Simulation summary

Sc2Pd3Au2 (#12) by r2SCAN meta-GGA (remark: metallic, and in good metals electrons carry most of the heat) -> ratio of bulk to shear moduli (K/G) 2.69, longitudinal sound velocity 4.34 km/s, transverse wave speed cT 2.17 km/s, average sound velocity 2.43 km/s, characteristic Debye temperature Θ 282 K, glass limit of κ_lat 0.74 W m⁻¹ K⁻¹
Cu3V(PO4)4 (Pm) by r2SCAN meta-GGA -> ratio of bulk to shear moduli (K/G) 1.32, longitudinal sound velocity 5.53 km/s, transverse wave speed cT 3.39 km/s, average sound velocity 3.74 km/s, characteristic Debye temperature Θ 499 K, glass limit of κ_lat 1.4 W m⁻¹ K⁻¹
Sr3Ag2Au9 (#71) by r2SCAN meta-GGA (remark: metallic, and in good metals electrons carry most of the heat) -> ratio of bulk to shear moduli (K/G) 3.83, longitudinal sound velocity 3.01 km/s, transverse wave speed cT 1.33 km/s, average sound velocity 1.50 km/s, characteristic Debye temperature Θ 158 K, glass limit of κ_lat 0.40 W m⁻¹ K⁻¹
LaAgAs (P63/mmc) by r2SCAN meta-GGA (remark: metallic, and in good metals electrons carry most of the heat) -> ratio of bulk to shear moduli (K/G) 2.04, longitudinal sound velocity 4.21 km/s, transverse wave speed cT 2.29 km/s, average sound velocity 2.56 km/s, characteristic Debye temperature Θ 264 K, glass limit of κ_lat 0.59 W m⁻¹ K⁻¹
ZrCoBC (#129) by r2SCAN meta-GGA (remark: metallic, and in good metals electrons carry most of the heat) -> ratio of bulk to shear moduli (K/G) 1.83, longitudinal sound velocity 7.84 km/s, transverse wave speed cT 4.41 km/s, average sound velocity 4.90 km/s, characteristic Debye temperature Θ 666 K, glass limit of κ_lat 1.9 W m⁻¹ K⁻¹
YCl4 (C2/m) by r2SCAN+rVV10 -> ratio of bulk to shear moduli (K/G) 2.80, longitudinal sound velocity 2.48 km/s, transverse wave speed cT 1.22 km/s, average sound velocity 1.37 km/s, characteristic Debye temperature Θ 126 K, glass limit of κ_lat 0.26 W m⁻¹ K⁻¹
Hf4GaC2S (#187) by r2SCAN meta-GGA (remark: metallic, and in good metals electrons carry most of the heat) -> ratio of bulk to shear moduli (K/G) 1.33, longitudinal sound velocity 5.40 km/s, transverse wave speed cT 3.31 km/s, average sound velocity 3.65 km/s, characteristic Debye temperature Θ 436 K, glass limit of κ_lat 1.1 W m⁻¹ K⁻¹
tetragonal PdBi2 by r2SCAN+rVV10 (remark: metallic, and in good metals electrons carry most of the heat) -> ratio of bulk to shear moduli (K/G) 3.71, longitudinal sound velocity 2.66 km/s, transverse wave speed cT 1.19 km/s, average sound velocity 1.34 km/s, characteristic Debye temperature Θ 137 K, glass limit of κ_lat 0.33 W m⁻¹ K⁻¹; vs expt.: Debye temperature 136 K (calorimetric, low-temperature specific heat)